- Lu2CdS4 (Fd-3m): HSE06 theoretical band gap 2.14 eV; vs observed: band gap 2.5 eV (powder, 300 K, optical)
- LiCuSnSe3 (No. 8): HSE06 theoretical band gap 0.89 eV
- TlBiSe2 (thallium bismuth diselenide) (No. 156): HSE06 theoretical band gap 0.56 eV
- LiB6C (Amm2): HSE06 theoretical band gap 2.07 eV
- HfOS (P213): r2SCAN+rVV10 theoretical band gap 3.25 eV
- Cs2PbGeCl6 (No. 7): r²SCAN theoretical band gap 2.31 eV
- TlCuBe2Te4 (No. 7): HSE06 theoretical band gap 0.81 eV
- Re2Sb4O13 (No. 2): HSE06 theoretical band gap 3.64 eV
- MgV2O5(SO4) (No. 129): r²SCAN theoretical band gap 0.00 eV
- SrZnAsF (No. 129): HSE06 theoretical band gap 1.51 eV
- CaGaSiN3 (No. 9): PBE theoretical band gap 3.32 eV
- CaTeO4 (Pbcn): GW (G₀W₀@r2SCAN) theoretical band gap 5.33 eV
- Ba3ONBr (P3m1): r2SCAN+rVV10 theoretical band gap 1.25 eV
- (HF)4(ClF) (No. 4): HSE06 theoretical band gap 4.28 eV
- LiSc2F7 (No. 127): r²SCAN theoretical band gap 5.95 eV
- Ca2AlGe2 (No. 127): PBEsol theoretical band gap 0.00 eV